First-principles data

compound & symmetry & system & theory & remark & result & experiment \\
\hline
Cs$_{2}$HfNa$_{2}$Se$_{4}$ & C222 & - & DFT-PBEsol & - & E$_{f}$ -1.2 eV per atom & - \\
Ag$_{13}$In$_{3}$ & Amm2 & +2% uniaxial strain along [100], other dimensions held & DFT-PBEsol & - & theoretical band gap 0.0 eV & - \\
C$_{2}$Lu & C2/c & - & DFT (r2SCAN) & - & Debye characteristic temperature from elastic data 340.4 K & - \\
MgPt$_{9}$Zr$_{2}$ & P4/mmm & -1% biaxial strain in the (110) plane & PET-MAD-S 1.6 (machine-learned potential) & - & volume 16 Å3/atom & - \\
Ga$_{2}$SeTe$_{2}$ & R3m & on the lattice of Sb2SeTe2 & rev-vdW-DF2 & doubtful: a control may not isolate what it is meant to, or may not be quite as described & D(E) averaged from about 0.2 eV below to about 0.2 eV above E$_{F}$ 0.442 states/eV per atom & - \\
Ag$_{6}$CaGe$_{2}$ & P4/mmm & on the lattice of CaAg6Sn2 & DFT (r2SCAN) & - & D(E) averaged from about 0.2 eV below to about 0.2 eV above E$_{F}$ 0.271 states/eV per atom; Hill shear modulus 16.52 GPa; Young's modulus E in the Hill approximation 43.95 GPa; C$_{11}$ 75.34 GPa; C$_{13}$ 35.79 GPa; C$_{33}$ 70.25 GPa & - \\
CaCu3O4 & Cmmm & -1.5% uniaxial strain along [010] & hybrid DFT (HSE06) & doubtful & theoretical band gap 2.6 eV & - \\
C$_{16}$H$_{6}$S$_{6}$ & C2/c & at 0.5 GPa & r2SCAN+D4 & - & volume 12 Å3/atom & C16H6S6 (C2/c) at ambient pressure: volume = 12.73 Å³/atom (160 K, diffraction) \\
ScOBr & C2/m & - & PET-MAD-S 1.6+D3(BJ) (machine-learned potential) & - & volume 20 Å3/atom & ScOBr (Pmmn): volume = 20.36 Å³/atom (293 K, diffraction) \\
CTaTe$_{2}$V & P3m1 & on the lattice of VTaCSe2 & mBEEF & - & D(E) averaged from about 0.2 eV below to about 0.2 eV above E$_{F}$ 0.352 states/eV per atom & - \\
Pt$_{6}$WZn & P4/mmm & - & SevenNet-0 (machine-learned potential) & - & E$_{f}$ -0.3 eV per atom & - \\
MgS$_{6}$SeZn$_{6}$ & R3m & at 0.5 GPa & hybrid DFT (HSE06) & - & volume 21 Å3/atom & - \\
Nb3Si2 & P4/mbm & - & PET-OMat-S (machine-learned potential) & - & volume 16 Å3/atom & - \\
Cd$_{2}$MgS$_{4}$Zn & P-42m & - & GAM & - & bulk modulus B$_{0}$ 53 GPa & - \\
Co$_{2}$Ga$_{2}$Se$_{5}$ & P-3m1 & at 1.5 GPa & rVV10 & - & net magnetization 0.2 μ_B/atom & - \\
Bi$_{2}$CdK$_{2}$Rb$_{2}$ & R-3m & -1% biaxial strain in the (10-10) plane & hybrid DFT (HSE06) & - & theoretical band gap 0.8 eV & - \\
Heusler AlMn$_{2}$V & - & - & vdW-DF-cx & doubtful & net magnetization 0.5 μ_B/atom & saturation moment per atom = 0.5 μB (L2_1 Heusler) \\
MgLa2SiO6 & R-3 & - & hybrid DFT (HSE06) & - & theoretical min. direct gap 5.782 eV; hole effective mass m$_{h}$* harmonically averaged over directions 1.720 mₑ & - \\
AgAlGeO$_{4}$ & C2 & - & hybrid DFT (HSE06) & - & volume 15 Å3/atom & - \\
AsRh$_{4}$Zn$_{3}$ & I4/mmm & - & DFT-PBEsol & - & lowest zone-center optical phonon frequency (negative if imaginary) 102.7 cm^-1 & - \\
Cs$_{2}$F$_{6}$Fe & P-3m1 & spins alternating (0001) planes & DFT (r2SCAN) & - & net magnetization 0.1 μ_B/atom & - \\
GaHg$_{2}$NaS$_{4}$ & I-42m & +2.25% biaxial strain in the (001) plane & SOGGA & - & theoretical band gap 0.6 eV & - \\
rock salt FRb & Fm-3m & -1% uniaxial strain along [110] & GW (G₀W₀@PBEsol) & - & theoretical band gap 9.1 eV & unstrained FRb (Fm-3m): band gap = 10.4 eV \\
Ga$_{7}$N$_{2}$P$_{2}$Sb$_{3}$ & R3m & - & DFT (r2SCAN) & - & mass density 5.311 g/cc; mean nearest-neighbor separation 2.278 Å; lattice parameter a 3.896 Å; lattice parameter c 67.32 Å; average distance from the N site to its 4 nearest neighbors 2.205 Å & - \\
AuO$_{2}$Sr & R-3m & - & MACE-MPA-0 (machine-learned potential) & - & bulk modulus B$_{0}$ 52 GPa & - \\
Ag$_{5}$Nb & P4/mmm & - & DFT (r2SCAN) & - & volume 17 Å3/atom & - \\
CrO$_{6}$Pd$_{2}$ & C2/m & spins alternating (110) planes & r2SCAN+rVV10 & - & theoretical band gap 0.2 eV & - \\
Cs$_{2}$F$_{6}$Mo & P-3m1 & - & DFT-PBEsol & - & volume 19 Å3/atom & - \\
Co$_{7}$CuNb$_{3}$Ti & R3m & -1.5% uniaxial strain along [11-20] & MACE-MPA-0 (machine-learned potential) & - & volume 13 Å3/atom & - \\
Y4Sb3Bi & Fmmm & - & PET-OMat-S (machine-learned potential) & - & volume 30 Å3/atom & - \\
chloranil (C$_{6}$Cl$_{4}$O$_{2}$) & - & at 4.5 GPa & rVV10 & - & lowest zone-center optical phonon frequency (negative if imaginary) 37.21 cm^-1 & - \\
WSi & P213 & - & DFT (LDA) & - & volume 14 Å3/atom & - \\